Computed values

When Sr$_{6}$Pt$_{2}$Pd (space group P-31m, #162) is calculated with DFT-PBEsol, the mean atomic volume is 36 Å³ per atom. When Ba$_{2}$SbAs$_{3}$P$_{2}$ (space group P1, #1) is calculated with DFT-HSE06, the mean atomic volume is 28 Å³ per atom. We ran MACE-MPA-0 (machine-learned potential) on MnCu$_{3}$Al$_{6}$ (space group P3m1, #156) and found that its mean atomic volume is 15 Å³ per atom. When ZrNi$_{2}$ (space group I4/mmm, #139) is calculated with DFT-r2SCAN, the mean atomic volume is 14 Å³ per atom. Experiment gives ZrNi2 (Fd-3m) a volume of 13.78 Å³/atom (diffraction).